DFT results

[r²SCAN] Hf6O35SSr24 (P1): volume = 16 A^3/atom
[r2SCAN+rVV10] half-Heusler titanium nickel tin (F-43m): volume = 17 A^3/atom; vs experiment: volume = 17.44 Å³/atom (diffraction)